Relaxed structures from a DFT study of interstitial Mn in WS2 (P63/mmc)

They can include metastable forms and reference structures, such as a clean host or a free molecule. Learned potentials proposed many of the starting structures, and made any amorphous part.

A periodic cell (MnS76W38, charge +1, atomic moments summing to 3.9 μB), relaxed in r2SCAN+rVV10:
115
Lattice="-11.0967 -8.2372 0 -12.6819 5.4914 0 -6.341 0 -12.4942" pbc="T T T"
Mn -6.344 -0.003 -12.492
S -15.847 -7.301 -10.877
S -23.782 -4.566 -10.91
S -20.613 -4.565 -10.905
S -17.436 -4.567 -10.901
S -14.259 -4.564 -10.905
S -25.357 -1.821 -10.908
S -22.193 -1.824 -10.911
S -19.021 -1.831 -10.906
S -15.849 -1.83 -10.908
S -12.677 -1.819 -10.91
S -9.509 -1.822 -10.907
S -23.772 0.925 -10.909
S -20.607 0.911 -10.907
S -17.437 0.909 -10.907
S -14.273 0.923 -10.911
S -11.103 0.926 -10.909
S -7.93 0.939 -10.877
S -19.021 3.641 -10.882
S -15.853 3.668 -10.908
W -17.438 -6.374 -9.312
W -14.247 -6.39 -9.336
W -25.366 -3.652 -9.346
W -22.196 -3.651 -9.347
W -19.022 -3.658 -9.34
W -15.85 -3.656 -9.341
W -12.677 -3.649 -9.348
W -23.775 -0.908 -9.349
W -20.61 -0.914 -9.346
W -17.434 -0.916 -9.345
W -14.265 -0.909 -9.349
W -11.094 -0.904 -9.346
W -7.935 -0.918 -9.325
W -22.188 1.837 -9.345
W -19.022 1.808 -9.333
W -15.857 1.836 -9.345
W -12.686 1.838 -9.349
W -9.533 1.847 -9.335
W -17.425 4.571 -9.323
S -15.841 -7.313 -7.773
S -20.616 -4.564 -7.777
S -17.436 -4.554 -7.763
S -14.255 -4.563 -7.778
S -11.093 -4.568 -7.787
S -25.354 -1.822 -7.78
S -22.195 -1.824 -7.784
S -19.023 -1.825 -7.783
S -15.846 -1.824 -7.784
S -12.679 -1.82 -7.787
S -9.517 -1.827 -7.776
S -20.611 0.911 -7.777
S -17.433 0.909 -7.777
S -14.269 0.921 -7.787
S -11.107 0.925 -7.78
S -7.938 0.924 -7.773
S -19.023 3.652 -7.775
S -15.845 3.662 -7.774
S -12.684 3.668 -7.786
S -17.436 -6.413 -4.705
S -14.275 -6.406 -4.718
S -11.097 -6.397 -4.717
S -22.182 -3.669 -4.719
S -19.012 -3.67 -4.712
S -15.85 -3.665 -4.704
S -12.687 -3.653 -4.714
S -9.509 -3.655 -4.714
S -20.602 -0.917 -4.716
S -17.44 -0.925 -4.705
S -14.273 -0.92 -4.707
S -11.097 -0.919 -4.708
S -7.925 -0.921 -4.707
S -4.765 -0.923 -4.712
S -19.027 1.823 -4.704
S -15.864 1.819 -4.713
S -12.684 1.809 -4.728
S -9.504 1.82 -4.714
S -14.279 4.568 -4.719
W -12.695 -7.315 -3.169
W -20.587 -4.592 -3.156
W -11.098 -4.553 -3.159
W -22.184 -1.826 -3.168
W -14.269 0.912 -3.15
W -11.098 0.913 -3.15
W -15.873 3.646 -3.156
W -12.682 3.63 -3.18
W -17.433 -4.582 -3.143
W -14.263 -4.58 -3.146
W -7.932 -4.582 -3.147
W -19.026 -1.841 -3.146
W -15.854 -1.836 -3.142
W -12.685 -1.829 -3.145
W -9.51 -1.83 -3.145
W -6.345 -1.836 -3.143
W -17.442 0.905 -3.144
W -7.923 0.907 -3.144
W -4.754 0.907 -3.146
S -14.266 -6.412 -1.584
S -11.098 -6.387 -1.61
S -22.189 -3.682 -1.615
S -19.016 -3.67 -1.582
S -15.847 -3.667 -1.581
S -12.682 -3.654 -1.584
S -9.513 -3.656 -1.584
S -6.347 -3.67 -1.582
S -20.611 -0.922 -1.585
S -17.442 -0.925 -1.581
S -14.27 -0.914 -1.583
S -11.098 -0.914 -1.584
S -7.927 -0.92 -1.58
S -4.762 -0.923 -1.584
S -15.861 1.82 -1.586
S -12.683 1.824 -1.589
S -9.506 1.821 -1.586
S -6.337 1.822 -1.582
S -14.273 4.556 -1.616

A periodic cell (MnS76W38, charge -2, atomic moments summing to 1.2 μB), relaxed in r2SCAN+rVV10 with forces of up to 0.29 eV/Å left:
115
Lattice="-11.0967 -8.2372 0 -12.6819 5.4914 0 -6.341 0 -12.4942" pbc="T T T"
Mn -26.946 -0.898 -11.951
S -15.947 -7.367 -10.968
S -14.276 -4.469 -10.977
S -25.263 -1.877 -10.972
S -23.774 -4.58 -10.889
S -20.608 -4.578 -10.89
S -17.442 -4.572 -10.892
S -22.188 -1.825 -10.88
S -19.021 -1.833 -10.895
S -15.858 -1.831 -10.889
S -12.678 -1.839 -10.878
S -9.513 -1.834 -10.888
S -23.777 0.918 -10.889
S -20.609 0.907 -10.889
S -17.439 0.911 -10.896
S -14.264 0.912 -10.896
S -11.1 0.909 -10.89
S -7.934 0.92 -10.889
S -19.03 3.655 -10.892
S -15.849 3.655 -10.907
W -17.456 -6.391 -9.315
W -14.261 -6.398 -9.343
W -25.374 -3.68 -9.331
W -22.189 -3.663 -9.329
W -19.023 -3.659 -9.325
W -15.88 -3.655 -9.315
W -12.656 -3.669 -9.307
W -23.763 -0.892 -9.309
W -20.599 -0.922 -9.322
W -17.439 -0.913 -9.326
W -14.271 -0.916 -9.327
W -11.097 -0.917 -9.323
W -7.929 -0.912 -9.331
W -22.194 1.825 -9.325
W -19.025 1.828 -9.33
W -15.854 1.833 -9.338
W -12.682 1.828 -9.327
W -9.517 1.828 -9.326
W -17.428 4.556 -9.335
S -15.836 -7.317 -7.788
S -20.609 -4.58 -7.764
S -17.446 -4.575 -7.752
S -14.271 -4.588 -7.774
S -25.373 -1.826 -7.778
S -22.188 -1.833 -7.756
S -19.017 -1.832 -7.759
S -15.856 -1.826 -7.755
S -12.685 -1.828 -7.76
S -9.507 -1.828 -7.763
S -20.601 0.914 -7.765
S -17.434 0.921 -7.772
S -14.274 0.918 -7.769
S -11.101 0.913 -7.763
S -7.929 0.916 -7.76
S -19.019 3.667 -7.771
S -15.85 3.658 -7.77
S -12.688 3.662 -7.769
S -11.083 -4.572 -7.744
S -17.435 -6.415 -4.682
S -14.277 -6.405 -4.685
S -11.123 -6.403 -4.717
S -22.202 -3.685 -4.721
S -19.019 -3.689 -4.725
S -15.848 -3.662 -4.693
S -12.691 -3.654 -4.69
S -9.524 -3.643 -4.712
S -20.606 -0.919 -4.725
S -17.409 -0.91 -4.725
S -14.261 -0.913 -4.683
S -11.1 -0.91 -4.685
S -7.926 -0.912 -4.685
S -4.751 -0.911 -4.685
S -19.01 1.843 -4.712
S -15.845 1.83 -4.685
S -12.682 1.822 -4.687
S -9.512 1.82 -4.685
S -14.273 4.572 -4.685
W -7.926 -4.554 -3.173
W -22.219 -1.848 -3.18
W -18.988 -1.849 -3.188
W -12.684 -7.315 -3.132
W -20.61 -4.572 -3.142
W -17.441 -4.573 -3.136
W -14.269 -4.574 -3.123
W -11.096 -4.573 -3.142
W -15.856 -1.83 -3.133
W -12.68 -1.832 -3.119
W -9.516 -1.83 -3.128
W -6.336 -1.83 -3.13
W -17.44 0.908 -3.141
W -14.264 0.917 -3.118
W -11.1 0.916 -3.118
W -7.926 0.916 -3.121
W -4.753 0.913 -3.117
W -15.857 3.658 -3.12
W -12.679 3.654 -3.131
S -14.262 -6.403 -1.556
S -11.077 -6.413 -1.587
S -15.858 -3.657 -1.56
S -12.675 -3.667 -1.562
S -9.499 -3.673 -1.583
S -6.354 -3.672 -1.582
S -22.194 -3.642 -1.583
S -19.029 -3.642 -1.587
S -20.597 -0.928 -1.644
S -17.456 -0.925 -1.585
S -14.273 -0.92 -1.56
S -11.095 -0.918 -1.553
S -7.927 -0.92 -1.56
S -4.757 -0.919 -1.555
S -15.863 1.822 -1.561
S -12.682 1.835 -1.554
S -9.511 1.841 -1.563
S -6.343 1.837 -1.562
S -14.262 4.58 -1.567

A periodic cell (MnS76W38, atomic moments summing to 2.8 μB), relaxed in r2SCAN+rVV10:
115
Lattice="-11.0967 -8.2372 0 -12.6819 5.4914 0 -6.341 0 -12.4942" pbc="T T T"
S -15.854 -7.335 -10.963
S -23.792 -4.6 -10.987
S -20.621 -4.591 -10.986
S -17.455 -4.584 -10.991
S -14.28 -4.6 -10.968
S -15.863 -1.854 -10.975
S -12.695 -1.853 -10.977
S -25.385 -1.844 -10.966
S -22.194 -1.85 -10.996
S -19.029 -1.846 -10.985
S -9.524 -1.847 -10.985
S -23.783 0.908 -10.995
S -20.619 0.9 -10.988
S -17.446 0.894 -10.982
S -14.283 0.888 -10.978
S -11.114 0.894 -10.987
S -7.95 0.896 -10.994
S -19.035 3.639 -10.989
S -15.864 3.63 -10.986
W -17.481 -6.412 -9.438
W -14.278 -6.417 -9.403
W -25.379 -3.704 -9.428
W -22.207 -3.677 -9.427
W -19.038 -3.676 -9.423
W -15.883 -3.689 -9.422
W -12.674 -3.689 -9.425
W -23.759 -0.919 -9.441
W -20.614 -0.932 -9.428
W -17.45 -0.933 -9.419
W -14.279 -0.939 -9.414
W -11.107 -0.933 -9.422
W -7.939 -0.932 -9.426
W -22.201 1.815 -9.424
W -19.035 1.808 -9.425
W -15.865 1.806 -9.416
W -12.694 1.806 -9.423
W -9.533 1.812 -9.428
W -17.448 4.533 -9.428
S -20.625 -4.593 -7.865
S -17.465 -4.596 -7.856
S -11.093 -4.596 -7.859
S -15.87 -1.851 -7.858
S -12.686 -1.851 -7.861
S -22.187 -1.847 -7.868
S -19.036 -1.847 -7.86
S -9.52 -1.847 -7.862
S -20.618 0.897 -7.863
S -17.452 0.895 -7.857
S -14.278 0.892 -7.855
S -11.11 0.896 -7.86
S -7.959 0.899 -7.867
S -19.044 3.629 -7.865
S -15.865 3.632 -7.855
S -12.687 3.629 -7.864
S -16.016 -7.41 -7.806
S -14.277 -4.549 -7.822
S -25.231 -1.912 -7.812
Mn -14.28 -6.573 -6.762
S -17.424 -6.4 -4.663
S -11.1 -6.4 -4.663
S -22.188 -3.651 -4.681
S -19.009 -3.656 -4.678
S -15.839 -3.652 -4.659
S -12.684 -3.652 -4.659
S -9.515 -3.656 -4.678
S -20.605 -0.909 -4.685
S -17.431 -0.905 -4.683
S -14.262 -0.908 -4.677
S -11.092 -0.908 -4.682
S -7.92 -0.906 -4.68
S -4.75 -0.895 -4.664
S -19.02 1.841 -4.684
S -15.847 1.848 -4.679
S -12.677 1.841 -4.684
S -9.503 1.839 -4.684
S -14.263 4.597 -4.664
S -14.262 -6.366 -4.572
W -12.653 -7.322 -3.074
W -20.602 -4.568 -3.122
W -17.429 -4.568 -3.104
W -11.095 -4.568 -3.104
W -7.922 -4.57 -3.124
W -14.262 -4.527 -3.064
W -22.186 -1.82 -3.115
W -19.017 -1.82 -3.123
W -15.851 -1.816 -3.111
W -12.673 -1.817 -3.112
W -9.506 -1.821 -3.121
W -6.337 -1.823 -3.117
W -17.434 0.927 -3.123
W -14.261 0.927 -3.122
W -11.09 0.925 -3.124
W -7.922 0.926 -3.115
W -4.774 0.916 -3.074
W -15.847 3.674 -3.107
W -12.676 3.669 -3.117
S -22.185 -3.654 -1.558
S -9.5 -3.65 -1.558
S -6.339 -3.656 -1.561
S -19.023 -3.648 -1.558
S -20.599 -0.906 -1.561
S -17.439 -0.899 -1.558
S -14.262 -0.898 -1.556
S -11.086 -0.9 -1.558
S -7.924 -0.909 -1.558
S -15.848 1.836 -1.56
S -12.674 1.837 -1.561
S -9.511 1.84 -1.56
S -14.262 -6.394 -1.528
S -11.071 -6.394 -1.532
S -15.865 -3.631 -1.528
S -12.659 -3.632 -1.528
S -4.757 -0.924 -1.537
S -6.355 1.843 -1.533
S -14.256 4.568 -1.537

A periodic cell (MnS76W38, charge +2, atomic moments summing to 4.7 μB), relaxed in r2SCAN+rVV10:
115
Lattice="-11.0967 -8.2372 0 -12.6819 5.4914 0 -6.341 0 -12.4942" pbc="T T T"
S -15.843 -7.295 -10.876
S -23.797 -4.559 -10.908
S -20.629 -4.554 -10.906
S -17.449 -4.56 -10.901
S -14.269 -4.553 -10.905
S -25.365 -1.813 -10.905
S -22.206 -1.817 -10.91
S -19.035 -1.823 -10.908
S -15.862 -1.822 -10.908
S -12.691 -1.811 -10.908
S -9.526 -1.817 -10.901
S -23.785 0.932 -10.908
S -20.623 0.917 -10.905
S -17.447 0.915 -10.905
S -14.286 0.929 -10.908
S -11.123 0.933 -10.906
S -7.958 0.94 -10.879
S -19.036 3.647 -10.875
S -15.864 3.673 -10.9
W -17.45 -6.38 -9.322
W -14.254 -6.378 -9.336
W -25.377 -3.644 -9.343
W -22.21 -3.644 -9.347
W -19.037 -3.65 -9.343
W -15.86 -3.649 -9.343
W -12.688 -3.641 -9.347
W -23.785 -0.899 -9.346
W -20.621 -0.908 -9.346
W -17.448 -0.91 -9.346
W -14.279 -0.901 -9.347
W -11.109 -0.896 -9.344
W -7.95 -0.908 -9.323
W -22.202 1.843 -9.343
W -19.035 1.814 -9.335
W -15.869 1.841 -9.343
W -12.702 1.847 -9.347
W -9.548 1.858 -9.338
W -17.439 4.583 -9.322
S -15.852 -7.301 -7.776
S -20.628 -4.557 -7.779
S -17.449 -4.555 -7.775
S -14.269 -4.554 -7.778
S -11.106 -4.56 -7.784
S -25.366 -1.812 -7.778
S -22.205 -1.817 -7.784
S -19.035 -1.82 -7.784
S -15.861 -1.819 -7.784
S -12.693 -1.812 -7.785
S -9.531 -1.819 -7.775
S -20.622 0.918 -7.778
S -17.448 0.915 -7.777
S -14.283 0.927 -7.785
S -11.12 0.935 -7.78
S -7.951 0.936 -7.777
S -19.036 3.66 -7.776
S -15.859 3.67 -7.774
S -12.697 3.677 -7.784
S -17.423 -6.422 -4.71
S -14.26 -6.416 -4.72
S -11.084 -6.406 -4.718
S -22.169 -3.682 -4.717
S -19 -3.68 -4.714
S -15.837 -3.673 -4.709
S -12.671 -3.661 -4.717
S -9.497 -3.664 -4.716
S -20.589 -0.927 -4.719
S -17.426 -0.934 -4.709
S -14.259 -0.927 -4.71
S -11.084 -0.925 -4.71
S -7.914 -0.929 -4.71
S -4.754 -0.934 -4.716
S -19.014 1.814 -4.71
S -15.851 1.808 -4.716
S -12.671 1.809 -4.719
S -9.491 1.811 -4.715
S -14.267 4.555 -4.717
W -12.681 -7.328 -3.172
W -20.572 -4.604 -3.156
W -14.251 -4.587 -3.151
W -11.085 -4.56 -3.159
W -7.918 -4.589 -3.151
W -22.17 -1.838 -3.171
W -19.01 -1.85 -3.15
W -14.26 0.903 -3.151
W -11.082 0.904 -3.151
W -4.742 0.898 -3.151
W -15.866 3.632 -3.158
W -12.67 3.634 -3.171
W -17.417 -4.593 -3.147
W -15.84 -1.844 -3.147
W -12.672 -1.836 -3.148
W -9.498 -1.838 -3.148
W -6.334 -1.847 -3.148
W -17.431 0.895 -3.147
W -7.909 0.898 -3.147
S -14.256 -6.419 -1.594
S -11.084 -6.393 -1.619
S -22.162 -3.686 -1.615
S -18.997 -3.679 -1.588
S -15.833 -3.675 -1.586
S -12.672 -3.66 -1.589
S -9.496 -3.663 -1.589
S -6.334 -3.678 -1.586
S -20.593 -0.929 -1.593
S -17.428 -0.934 -1.586
S -14.257 -0.924 -1.586
S -11.084 -0.923 -1.586
S -7.914 -0.929 -1.584
S -4.755 -0.933 -1.589
S -15.85 1.807 -1.589
S -12.671 1.814 -1.593
S -9.49 1.808 -1.588
S -6.322 1.813 -1.586
S -14.277 4.549 -1.618
Mn 0 -0.001 -0.001

A periodic cell (MnS76W38, charge +1, atomic moments summing to 3.9 μB), relaxed in r2SCAN+rVV10 with forces of up to 0.18 eV/Å left:
115
Lattice="-11.0967 -8.2372 0 -12.6819 5.4914 0 -6.341 0 -12.4942" pbc="T T T"
S -9.528 -1.836 -10.965
S -23.793 0.895 -10.963
S -20.603 0.881 -10.957
S -7.924 0.924 -10.965
S -19.005 3.651 -10.962
S -15.841 -7.327 -10.945
S -23.779 -4.588 -10.934
S -20.608 -4.588 -10.935
S -17.434 -4.588 -10.934
S -14.271 -4.586 -10.936
S -22.196 -1.858 -10.943
S -19.019 -1.858 -10.942
S -25.361 -1.843 -10.934
S -15.857 -1.845 -10.933
S -12.701 -1.839 -10.947
S -17.43 0.895 -10.948
S -14.271 0.904 -10.933
S -11.109 0.914 -10.946
S -15.838 3.65 -10.943
W -17.438 -6.424 -9.383
W -14.264 -6.415 -9.376
W -25.362 -3.674 -9.373
W -22.196 -3.679 -9.373
W -19.021 -3.679 -9.372
W -15.853 -3.674 -9.372
W -12.681 -3.672 -9.384
W -20.607 -0.957 -9.389
W -23.775 -0.923 -9.382
W -17.444 -0.931 -9.376
W -14.275 -0.929 -9.374
W -11.122 -0.916 -9.398
W -7.922 -0.897 -9.428
W -22.213 1.801 -9.42
W -19.014 1.812 -9.406
W -15.856 1.822 -9.378
W -12.686 1.822 -9.374
W -9.51 1.815 -9.384
W -17.419 4.569 -9.392
S -9.522 -1.829 -7.875
S -20.611 0.888 -7.853
S -19.029 3.66 -7.853
S -15.845 -7.335 -7.822
S -20.607 -4.599 -7.815
S -17.435 -4.599 -7.813
S -14.259 -4.585 -7.816
S -11.091 -4.581 -7.824
S -19.024 -1.851 -7.814
S -25.357 -1.836 -7.816
S -22.193 -1.85 -7.817
S -15.859 -1.842 -7.811
S -12.686 -1.841 -7.823
S -17.446 0.908 -7.822
S -14.274 0.906 -7.814
S -11.101 0.903 -7.823
S -7.926 0.894 -7.827
S -12.683 3.648 -7.81
S -15.851 3.652 -7.815
Mn -8.015 -2.73 -6.225
S -17.44 -6.383 -4.68
S -14.273 -6.401 -4.679
S -11.111 -6.396 -4.671
S -12.688 -3.657 -4.681
S -9.522 -3.681 -4.651
S -22.198 -3.637 -4.681
S -19.025 -3.643 -4.684
S -15.852 -3.649 -4.685
S -20.609 -0.903 -4.676
S -17.434 -0.908 -4.678
S -14.259 -0.91 -4.685
S -11.091 -0.91 -4.684
S -7.914 -0.87 -4.654
S -4.757 -0.906 -4.681
S -15.846 1.838 -4.681
S -12.674 1.84 -4.687
S -9.512 1.854 -4.685
S -14.271 4.584 -4.682
S -19.018 1.83 -4.644
W -12.688 -7.319 -3.117
W -20.611 -4.559 -3.123
W -17.437 -4.558 -3.123
W -14.271 -4.564 -3.12
W -11.128 -4.574 -3.097
W -7.927 -4.595 -3.082
W -22.195 -1.811 -3.113
W -19.024 -1.819 -3.117
W -15.849 -1.822 -3.124
W -12.677 -1.828 -3.121
W -9.517 -1.813 -3.106
W -6.325 -1.804 -3.094
W -17.418 0.918 -3.111
W -14.258 0.925 -3.126
W -11.089 0.927 -3.123
W -4.762 0.924 -3.118
W -7.929 0.959 -3.108
W -15.852 3.669 -3.119
W -12.682 3.671 -3.124
S -14.275 -6.398 -1.56
S -22.199 -3.648 -1.562
S -19.024 -3.649 -1.561
S -15.854 -3.647 -1.561
S -17.428 -0.91 -1.557
S -14.262 -0.905 -1.566
S -11.096 -0.903 -1.556
S -7.929 -0.887 -1.552
S -15.839 1.835 -1.557
S -12.677 1.839 -1.565
S -9.519 1.856 -1.555
S -6.34 1.857 -1.553
S -14.267 4.579 -1.56
S -11.112 -6.407 -1.546
S -9.524 -3.651 -1.545
S -6.329 -3.653 -1.547
S -12.701 -3.649 -1.546
S -20.605 -0.919 -1.538
S -4.746 -0.901 -1.547

A periodic cell (MnS36W18, charge +2, atomic moments summing to 4.6 μB), relaxed in r2SCAN+rVV10 with forces of up to 0.19 eV/Å left:
55
Lattice="9.5115 0 0 4.7557 8.2372 0 0 0 12.4942" pbc="T T T"
S 1.581 0.893 1.47
S 4.753 0.892 1.472
S 7.921 0.891 1.46
S 3.166 3.641 1.473
S 6.347 3.647 1.456
S 9.5 3.645 1.456
S 4.749 6.385 1.46
S 7.923 6.376 1.455
S 11.094 6.384 1.46
W 3.163 1.804 3.013
W 6.351 1.822 3.016
W 9.486 1.822 3.015
W 4.771 4.556 3.017
W 7.92 4.552 3.034
W 11.066 4.558 3.019
W 6.339 7.272 3.016
W 9.5 7.271 3.017
W 12.672 7.295 3.028
S 1.506 0.849 4.562
S 4.831 0.848 4.564
S 7.923 0.897 4.582
S 6.345 3.643 4.591
S 9.502 3.643 4.594
S 3.167 3.725 4.568
S 4.755 6.383 4.584
S 7.924 6.378 4.594
S 11.092 6.383 4.59
Mn 3.167 1.796 5.849
S 6.349 1.833 7.891
S 9.528 1.833 7.892
S 4.763 4.582 7.89
S 7.94 4.585 7.883
S 11.113 4.582 7.888
S 6.352 7.335 7.891
S 9.524 7.334 7.888
S 12.692 7.328 7.877
S 3.184 1.841 8.065
W 7.942 0.927 9.441
W 6.356 3.671 9.444
W 9.532 3.671 9.445
W 4.773 6.417 9.441
W 7.943 6.422 9.445
W 11.111 6.416 9.441
W 1.564 0.905 9.493
W 4.812 0.904 9.491
W 3.187 3.72 9.491
S 3.184 1.839 11.026
S 6.375 1.844 11.019
S 9.503 1.842 11.019
S 4.785 4.598 11.019
S 7.94 4.584 10.995
S 11.092 4.598 11.02
S 6.347 7.308 11.019
S 9.529 7.308 11.02
S 12.693 7.327 10.996

A periodic cell (MnS36W18, charge +2, net moment 5 μB), relaxed in HSE06:
55
Lattice="9.5115 0 0 4.7557 8.2372 0 0 0 12.4942" pbc="T T T"
S 4.727 0.943 1.614
S 1.571 0.952 1.641
S 7.885 0.953 1.635
S 3.142 3.689 1.614
S 6.314 3.689 1.611
S 9.482 3.693 1.618
S 4.729 6.412 1.64
S 7.901 6.432 1.618
S 11.065 6.433 1.618
W 3.154 1.863 3.166
W 6.294 1.862 3.165
W 9.478 1.866 3.18
W 4.723 4.579 3.167
W 7.891 4.598 3.165
W 11.066 4.598 3.164
W 6.318 7.338 3.182
W 9.478 7.347 3.164
W 12.639 7.339 3.179
S 1.565 0.947 4.712
S 4.729 0.946 4.716
S 7.89 0.946 4.712
S 3.144 3.686 4.718
S 6.311 3.685 4.717
S 9.483 3.693 4.717
S 4.726 6.423 4.714
S 7.903 6.431 4.717
S 11.064 6.431 4.716
S 3.173 1.827 7.764
S 6.335 1.828 7.763
S 9.511 1.835 7.767
S 4.755 4.566 7.764
S 7.926 4.574 7.763
S 11.093 4.573 7.763
S 6.347 7.313 7.768
S 9.509 7.313 7.764
S 12.673 7.312 7.768
W 1.599 0.92 9.302
W 4.759 0.912 9.316
W 7.919 0.921 9.299
W 3.172 3.661 9.316
W 6.346 3.661 9.316
W 9.515 3.68 9.313
W 4.76 6.393 9.3
W 7.944 6.397 9.316
W 11.083 6.396 9.315
S 9.509 1.847 10.84
S 6.352 7.306 10.845
S 12.666 7.307 10.84
S 3.173 1.827 10.862
S 6.337 1.827 10.862
S 4.755 4.566 10.863
S 7.924 4.57 10.87
S 11.096 4.57 10.866
S 9.51 7.316 10.866
Mn 9.497 0.011 12.487

A periodic cell (MnS36W18, charge +1, net moment 4 μB), relaxed in HSE06:
55
Lattice="9.5115 0 0 4.7557 8.2372 0 0 0 12.4942" pbc="T T T"
S 1.576 0.935 1.642
S 4.758 0.92 1.607
S 7.937 0.941 1.639
S 3.176 3.659 1.617
S 6.339 3.661 1.613
S 9.512 3.67 1.616
S 4.762 6.385 1.636
S 7.93 6.409 1.615
S 11.095 6.411 1.615
W 3.185 1.829 3.168
W 6.319 1.834 3.17
W 9.506 1.866 3.199
W 4.753 4.563 3.17
W 7.923 4.573 3.165
W 11.092 4.573 3.163
W 6.345 7.314 3.179
W 9.507 7.334 3.162
W 12.672 7.314 3.175
S 1.593 0.921 4.72
S 4.758 0.919 4.722
S 7.919 0.919 4.719
S 3.176 3.659 4.716
S 6.339 3.663 4.718
S 9.513 3.687 4.728
S 4.756 6.403 4.716
S 7.935 6.409 4.715
S 11.093 6.41 4.712
S 3.174 1.827 7.775
S 6.332 1.828 7.772
S 9.511 1.835 7.771
S 4.754 4.55 7.76
S 7.928 4.575 7.769
S 11.091 4.578 7.772
S 6.348 7.318 7.769
S 9.509 7.318 7.766
S 12.674 7.316 7.767
W 1.595 0.924 9.312
W 4.759 0.903 9.326
W 7.922 0.924 9.309
W 3.175 3.664 9.324
W 6.343 3.664 9.322
W 9.514 3.674 9.318
W 4.761 6.371 9.289
W 7.947 6.404 9.318
W 11.082 6.408 9.319
S 6.33 7.297 10.848
S 12.69 7.302 10.845
S 3.172 1.827 10.873
S 6.337 1.828 10.872
S 9.506 1.851 10.852
S 4.755 4.567 10.872
S 7.928 4.576 10.874
S 11.091 4.578 10.871
S 9.508 7.317 10.881
Mn 14.263 8.232 12.492

A periodic cell (MnS36W18, net moment 3 μB), relaxed in HSE06 with forces of up to 0.11 eV/Å left:
55
Lattice="9.5115 0 0 4.7557 8.2372 0 0 0 12.4942" pbc="T T T"
S 1.597 0.905 1.523
S 4.733 0.905 1.521
S 7.924 0.894 1.478
S 3.165 3.63 1.522
S 6.351 3.66 1.486
S 9.501 3.659 1.49
S 4.75 6.385 1.5
S 7.923 6.386 1.498
S 11.084 6.382 1.506
W 6.36 1.828 3.024
W 9.475 1.83 3.028
W 4.771 4.546 3.041
W 11.071 4.545 3.045
W 6.336 7.274 3.043
W 12.67 7.303 3.047
W 3.163 1.812 3.081
W 7.922 4.563 3.053
W 9.494 7.285 3.051
S 1.421 0.828 4.648
S 7.919 0.907 4.585
S 6.351 3.644 4.598
S 9.498 3.646 4.603
S 3.176 3.702 4.627
S 4.747 6.379 4.589
S 7.92 6.384 4.614
S 11.097 6.38 4.594
S 4.907 0.843 4.652
Mn 3.164 1.664 5.751
S 6.347 1.834 7.876
S 9.533 1.833 7.876
S 4.765 4.583 7.875
S 7.941 4.584 7.872
S 11.114 4.585 7.874
S 6.353 7.341 7.875
S 9.526 7.338 7.875
S 12.693 7.33 7.87
S 3.182 1.859 7.977
W 7.943 0.932 9.42
W 6.357 3.671 9.421
W 9.534 3.669 9.421
W 4.777 6.418 9.418
W 7.943 6.426 9.421
W 11.109 6.418 9.42
W 1.578 0.917 9.455
W 4.798 0.916 9.453
W 3.188 3.711 9.453
S 3.185 1.844 10.982
S 6.367 1.845 10.983
S 9.51 1.843 10.984
S 4.785 4.597 10.982
S 7.942 4.586 10.96
S 11.097 4.596 10.982
S 6.351 7.316 10.98
S 9.527 7.317 10.98
S 12.695 7.329 10.962

A periodic cell (MnS36W18, charge -1, net moment 4 μB), relaxed in HSE06 with forces of up to 0.13 eV/Å left:
55
Lattice="9.5115 0 0 4.7557 8.2372 0 0 0 12.4942" pbc="T T T"
S 1.584 0.923 1.632
S 4.766 0.93 1.623
S 7.929 0.928 1.635
S 3.195 3.655 1.643
S 6.325 3.658 1.639
S 9.511 3.667 1.632
S 4.754 6.404 1.634
S 7.931 6.406 1.644
S 11.087 6.404 1.64
W 3.192 1.825 3.202
W 6.331 1.834 3.208
W 9.511 1.848 3.197
W 4.758 4.583 3.216
W 7.915 4.555 3.184
W 11.099 4.553 3.181
W 6.335 7.331 3.192
W 12.675 7.331 3.195
W 9.503 7.354 3.185
S 1.585 0.924 4.745
S 3.185 3.659 4.745
S 6.329 3.661 4.747
S 9.515 3.673 4.733
S 7.935 6.404 4.727
S 11.082 6.402 4.729
S 4.762 0.922 4.757
S 7.933 0.924 4.752
S 4.756 6.427 4.751
S 6.334 1.838 7.746
S 9.505 1.823 7.74
S 7.936 4.575 7.74
S 11.092 4.568 7.73
S 6.335 7.315 7.746
S 9.506 7.309 7.731
S 3.187 1.832 7.769
S 4.765 4.562 7.759
S 12.68 7.315 7.754
W 1.581 0.916 9.287
W 4.787 0.886 9.303
W 7.904 0.936 9.296
W 3.166 3.689 9.308
W 6.354 3.662 9.307
W 9.517 3.669 9.277
W 4.76 6.38 9.3
W 7.942 6.403 9.28
W 11.068 6.391 9.278
S 3.184 1.827 10.836
S 9.511 1.855 10.84
S 7.941 4.581 10.849
S 6.356 7.318 10.845
S 6.333 1.834 10.87
S 4.76 4.561 10.868
S 11.081 4.581 10.856
S 9.509 7.295 10.858
S 12.656 7.306 10.862
Mn 14.232 8.228 12.452

A periodic cell (MnS36W18, charge -2, net moment 1 μB), relaxed in HSE06 with forces of up to 0.18 eV/Å left:
55
Lattice="9.5115 0 0 4.7557 8.2372 0 0 0 12.4942" pbc="T T T"
Mn 3.173 1.844 0.487
S 1.452 0.839 1.578
S 4.846 0.884 1.579
S 3.191 3.749 1.575
S 6.344 3.668 1.623
S 9.51 3.664 1.627
S 7.929 6.398 1.626
S 11.096 6.404 1.637
S 7.905 0.938 1.666
S 4.757 6.386 1.659
W 3.192 1.842 3.157
W 6.332 1.881 3.22
W 9.492 1.853 3.2
W 4.798 4.556 3.222
W 7.923 4.571 3.181
W 11.071 4.58 3.195
W 6.352 7.288 3.197
W 9.503 7.292 3.194
W 12.666 7.312 3.187
S 1.611 0.927 4.704
S 4.739 0.907 4.726
S 7.923 0.918 4.739
S 3.163 3.654 4.727
S 9.504 3.667 4.742
S 4.759 6.413 4.742
S 7.928 6.394 4.739
S 11.088 6.404 4.735
S 6.368 3.678 4.776
S 9.488 1.831 7.746
S 6.329 7.299 7.746
S 3.168 1.829 7.767
S 6.357 1.843 7.762
S 4.776 4.58 7.763
S 7.94 4.582 7.796
S 11.077 4.594 7.756
S 9.52 7.296 7.759
S 12.677 7.32 7.779
W 1.532 0.884 9.276
W 4.802 0.887 9.283
W 7.93 0.923 9.324
W 9.541 3.642 9.323
W 3.163 3.717 9.282
W 6.353 3.666 9.326
W 4.762 6.408 9.322
W 7.923 6.44 9.322
W 11.094 6.404 9.322
S 3.163 1.825 10.8
S 6.33 1.825 10.868
S 9.521 1.808 10.881
S 4.747 4.567 10.863
S 7.94 4.582 10.861
S 11.108 4.577 10.875
S 6.327 7.337 10.88
S 9.52 7.33 10.872
S 12.679 7.32 10.873
